How well do first-principles methods describe Tb4N2Se3 (C2/m)?

Volume: expt.: 23.02 Å³/atom (diffraction) | calculated: r²SCAN+rVV10 22.89 Å³/atom; DFT-PBE 23.47 Å³/atom; DFT (r2SCAN) 23.15 Å³/atom